DFT results

We ran HSE06 hybrid DFT on Cu₄AgRh in F4̄3m, No. 216 and found that its Voigt-Reuss-Hill Poisson ratio ν_VRH is 0.328, its polycrystalline longitudinal sound velocity is 4.633 km/s, its aggregate shear-wave velocity VS is 2.343 km/s and its θD from the mean sound velocity is 331.4 K.

When AlHfSr₂O₆ in Fm3̄m, No. 225 is calculated with DFT (PBEsol), the Voigt-Reuss-Hill Poisson ratio ν_VRH is 0.267, the polycrystalline longitudinal sound velocity is 6.646 km/s, the aggregate shear-wave velocity VS is 3.744 km/s and the θD from the mean sound velocity is 537.9 K.

When AuYLaGe in Amm2, No. 38 is calculated with DFT (PBEsol), the Voigt-Reuss-Hill Poisson ratio ν_VRH is 0.312, the polycrystalline longitudinal sound velocity is 3.787 km/s, the aggregate shear-wave velocity VS is 1.978 km/s and the θD from the mean sound velocity is 225.3 K.

When AgSrSeCl in P4/nmm, No. 129 is calculated with DFT (PBEsol) (remark: doubtful: two programs disagree under PBEsol), the Voigt-Reuss-Hill Poisson ratio ν_VRH is 0.307, the polycrystalline longitudinal sound velocity is 3.596 km/s, the aggregate shear-wave velocity VS is 1.896 km/s and the θD from the mean sound velocity is 221.4 K.

When AuCaLa₃ in Pm3̄m, No. 221 is calculated with DFT (PBEsol), the Voigt-Reuss-Hill Poisson ratio ν_VRH is 0.446, the polycrystalline longitudinal sound velocity is 2.851 km/s, the aggregate shear-wave velocity VS is 0.894 km/s and the θD from the mean sound velocity is 88.76 K.

When Cd₂Si in Fm3̄m, No. 225 is calculated with HISS, the Voigt-Reuss-Hill Poisson ratio ν_VRH is 0.308, the polycrystalline longitudinal sound velocity is 3.996 km/s, the aggregate shear-wave velocity VS is 2.103 km/s and the θD from the mean sound velocity is 250.0 K.

We ran AM05 on CuAuBa₂ in Fm3̄m, No. 225 and found that its Voigt-Reuss-Hill Poisson ratio ν_VRH is 0.297, its polycrystalline longitudinal sound velocity is 2.586 km/s, its aggregate shear-wave velocity VS is 1.391 km/s and its θD from the mean sound velocity is 149.2 K.

When PdTi₆Sb in Pm3̄, No. 200 is calculated with DFT (PBEsol), the Voigt-Reuss-Hill Poisson ratio ν_VRH is 0.297, the polycrystalline longitudinal sound velocity is 5.839 km/s, the aggregate shear-wave velocity VS is 3.136 km/s and the θD from the mean sound velocity is 411.2 K.

When NbZr₃N₄ in Pm3̄m, No. 221 is calculated with DFT (PBEsol), the Voigt-Reuss-Hill Poisson ratio ν_VRH is 0.263, the polycrystalline longitudinal sound velocity is 8.053 km/s, the aggregate shear-wave velocity VS is 4.566 km/s and the θD from the mean sound velocity is 670.3 K.

We ran DFT-LDA on AgSeF₆ in Fm3̄m, No. 225 and found that its Voigt-Reuss-Hill Poisson ratio ν_VRH is 0.392.

When Cs2CdZnF6 in Fm-3m is calculated with DFT (PBEsol), the Voigt-Reuss-Hill Poisson ratio ν_VRH is 0.307, the polycrystalline longitudinal sound velocity is 4.389 km/s, the aggregate shear-wave velocity VS is 2.316 km/s and the θD from the mean sound velocity is 304.9 K.

We ran DFT (PBEsol) on β-cristobalite AlPO4 in F-43m and found that its Voigt-Reuss-Hill Poisson ratio ν_VRH is 0.362, its polycrystalline longitudinal sound velocity is 9.557 km/s, its aggregate shear-wave velocity VS is 4.438 km/s and its θD from the mean sound velocity is 571.2 K. Experimentally, AlPO4 (α-quartz type, P3121) has a Poisson's ratio of 0.09 (298 K, Hill average from single-crystal constants, ultrasonic pulse), a longitudinal speed of sound of 5.29 km/s (298 K, Hill average from single-crystal constants, ultrasonic pulse), a transverse speed of sound of 3.55 km/s (298 K, Hill average from single-crystal constants, ultrasonic pulse) and a Debye temperature of 492.5 K (298 K, from elastic constants, ultrasonic pulse).

We ran DFT (PBEsol) on inverse perovskite InLa₃O and found that its Voigt-Reuss-Hill Poisson ratio ν_VRH is 0.268, its polycrystalline longitudinal sound velocity is 4.202 km/s, its aggregate shear-wave velocity VS is 2.367 km/s and its θD from the mean sound velocity is 267.4 K.

We ran PET-OMAD-S (machine-learned potential) on B2 IrAl in Pm3̄m, No. 221 and found that its Voigt-Reuss-Hill Poisson ratio ν_VRH is 0.285, its polycrystalline longitudinal sound velocity is 5.271 km/s, its aggregate shear-wave velocity VS is 2.888 km/s and its θD from the mean sound velocity is 404.1 K.

We ran r2SCAN meta-GGA on CsCl-type CsI (external pressure of 2 GPa) and found that its Voigt-Reuss-Hill Poisson ratio ν_VRH is 0.270, its polycrystalline longitudinal sound velocity is 2.752 km/s, its aggregate shear-wave velocity VS is 1.544 km/s and its θD from the mean sound velocity is 145.4 K. As measured, CsI (CsCl type, Pm-3m) at ambient pressure has a longitudinal speed of sound of 2.225 km/s (286 K, Hill average from single-crystal constants, ultrasonic pulse) and a transverse speed of sound of 1.276 km/s (286 K, Hill average from single-crystal constants, ultrasonic pulse). As measured, CsI (Pm-3m) at ambient pressure has a Poisson's ratio of 0.255 (298 K, adiabatic, Hill average of single-crystal elastic constants, ultrasonic) and a Debye temperature of 102 K (from measurements near half the Debye temperature).

We ran r2SCAN meta-GGA on SrSi₂ in P4₃32, No. 212 and found that its Voigt-Reuss-Hill Poisson ratio ν_VRH is 0.266, its polycrystalline longitudinal sound velocity is 5.694 km/s, its aggregate shear-wave velocity VS is 3.215 km/s and its θD from the mean sound velocity is 372.8 K. As measured, it has a Debye temperature of 380 K (polycrystal, from elastic constants, quoted from Hashimoto et al.).

We ran DFT (PBEsol) on Zr₂Sc₂O₇ in Fd3̄m, No. 227 and found that its Voigt-Reuss-Hill Poisson ratio ν_VRH is 0.298, its polycrystalline longitudinal sound velocity is 7.625 km/s, its aggregate shear-wave velocity VS is 4.091 km/s and its θD from the mean sound velocity is 596.2 K.

We ran DFT (PBEsol) on BaCuF₃ in Pm3̄m, No. 221 and found that its Voigt-Reuss-Hill Poisson ratio ν_VRH is 0.470.

We ran optB88-vdW on Sc₃MgO in Pm3̄m, No. 221 and found that its Voigt-Reuss-Hill Poisson ratio ν_VRH is 0.221, its polycrystalline longitudinal sound velocity is 7.173 km/s, its aggregate shear-wave velocity VS is 4.291 km/s and its θD from the mean sound velocity is 539.5 K.

We ran PET-OMAD-S (machine-learned potential) on A15 AlMo₃ in Pm3̄n, No. 223 and found that its Voigt-Reuss-Hill Poisson ratio ν_VRH is 0.255, its polycrystalline longitudinal sound velocity is 6.790 km/s, its aggregate shear-wave velocity VS is 3.895 km/s and its θD from the mean sound velocity is 523.8 K.

We ran DFT (PBEsol) on Bi₂CdCaCs₂ in P4̄m2, No. 115 (remark: doubtful: two programs disagree under PBEsol) and found that its Voigt-Reuss-Hill Poisson ratio ν_VRH is 0.281.

We ran DFT (PBEsol) on MgHgS2 in R3m (remark: doubtful: two programs disagree under PBEsol) and found that its Voigt-Reuss-Hill Poisson ratio ν_VRH is 0.371, its aggregate shear-wave velocity VS is 1.816 km/s and its θD from the mean sound velocity is 211.5 K.

When TiTaSi₂ in Amm2, No. 38 is calculated with DFT (PBEsol), the Voigt-Reuss-Hill Poisson ratio ν_VRH is 0.274, the polycrystalline longitudinal sound velocity is 6.269 km/s, the aggregate shear-wave velocity VS is 3.500 km/s and the θD from the mean sound velocity is 473.5 K.

We ran DFT (PBEsol) on Sc₃MgN in Pm3̄m, No. 221 and found that its Voigt-Reuss-Hill Poisson ratio ν_VRH is 0.252, its polycrystalline longitudinal sound velocity is 7.346 km/s, its aggregate shear-wave velocity VS is 4.231 km/s and its θD from the mean sound velocity is 534.1 K.